First-principles data

Q: What does GGA-PBEsol give for intermetallic AgAl₃ in Cmmm, No. 65?
A: The near-Fermi-level density of states (DOS, window half-width ≈ 0.4 eV) is 0.358 states/eV per atom.

Q: What does revPBE give for TiNbC2 in P4/mmm?
A: The near-Fermi-level density of states (DOS, window half-width ≈ 0.4 eV) is 0.313 states/eV per atom.

Task: estimate the r²SCAN result for PdPt3SiGe3 in I4mm.
Answer: near-Fermi-level density of states (DOS, window half-width ≈ 0.4 eV) 0.197 states/eV per atom and mixing enthalpy with respect to I4mm Pd₄SiGe₃ and I4mm Pt₄SiGe₃ -1.514 meV per atom

Task: estimate the GGA-PBE result for neutral v_Ti in titanium zinc telluride TiZnTe₄ in P2/m, No. 10 (24-atom cell).
Answer: near-Fermi-level density of states (DOS, window half-width ≈ 0.4 eV) 0.486 states/eV per atom

Q: What does LDA give for a two-dimensional (2D) nanosheet of HfSeTe?
A: The near-Fermi-level density of states (DOS, window half-width ≈ 0.4 eV) is 0.240 states/eV per atom.

Q: What does GGA-PBEsol give for manganese disulfide in Fd3̄m, No. 227?
A: The near-Fermi-level density of states (DOS, window half-width ≈ 0.4 eV) is 0.395 states/eV per atom, the spin polarisation near the Fermi level is -9.47 % and the largest atomic spin magnetic moment is 2.626 Bohr magnetons.
As measured, MnS2 (pyrite, Pa-3) has an ordered moment of 5 μB (for Mn).

Q: What does GGA-PBE give for Sn_Cu in L12 AlCu₃ (1 in 24)?
A: The near-Fermi-level density of states (DOS, window half-width ≈ 0.4 eV) is 0.280 states/eV per atom.

Q: What does GGA-PBEsol give for neutral v_Si (next to 2 Co and 2 Ni) in cobalt nickel silicide Co₃NiSi₈ in Cmmm, No. 65 (24-atom cell)?
A: The near-Fermi-level density of states (DOS, window half-width ≈ 0.4 eV) is 0.381 states/eV per atom.

Task: estimate the GGA-PBE result for Fe substituting for Ni (site 2 of 3) in Ni3Ag3Sn2 in P-4m2 (16.7% Fe).
Answer: near-Fermi-level density of states (DOS, window half-width ≈ 0.4 eV) 0.589 states/eV per atom, spin polarisation near the Fermi level -12.68 %, net spin magnetic moment per cell 2.339 Bohr magnetons and largest atomic spin magnetic moment 2.349 Bohr magnetons

Q: What does PW91 give for intermetallic Ru₂Rh₃CoAl₆ in Pmmm, No. 47?
A: The near-Fermi-level density of states (DOS, window half-width ≈ 0.4 eV) is 0.329 states/eV per atom.

Q: What does GGA-PBEsol give for L10 PtFe in P4/mmm, No. 123 (remark: not the ground state)?
A: The near-Fermi-level density of states (DOS, window half-width ≈ 0.4 eV) is 1.180 states/eV per atom and the largest atomic spin magnetic moment is 2.817 Bohr magnetons.
In the lab, PtFe (P4/mmm) shows an ordered moment of 2.8 μB (for Fe, by neutron diffraction, on a bulk sample).

Q: What does GGA-PBEsol give for neutral Sb_Mg (site 5 of 7) in magnesium tin antimonide Mg₁₄SnSb in Amm2, No. 38 (32-atom cell) (remark: doubtful)?
A: The near-Fermi-level density of states (DOS, window half-width ≈ 0.4 eV) is 0.394 states/eV per atom.

Q: What does vdW-DF-cx give for Ni3Au3Sn2 in R-3m?
A: The near-Fermi-level density of states (DOS, window half-width ≈ 0.4 eV) is 0.487 states/eV per atom.

Q: What does LDA give for Ni_Ag (site 1 of 3) in intermetallic Ag₃Cu₃Sn₂ in Pm, No. 6 (8.33% Ni)?
A: The near-Fermi-level density of states (DOS, window half-width ≈ 0.4 eV) is 0.283 states/eV per atom.

Task: estimate the PBE+D3(BJ) result for Cl_Se in ZrSnS₂Se₂ in P2/m, No. 10 (under +3% of biaxial strain in the (100) plane (on the ordered crystal's own axes), 25% Cl).
Answer: near-Fermi-level density of states (DOS, window half-width ≈ 0.4 eV) 0.205 states/eV per atom

Task: estimate the r2SCAN+D3(BJ) result for Zr_Hf in hafnium silicon telluride in P4/nmm, No. 129 (12.5% Zr).
Answer: near-Fermi-level density of states (DOS, window half-width ≈ 0.4 eV) 0.207 states/eV per atom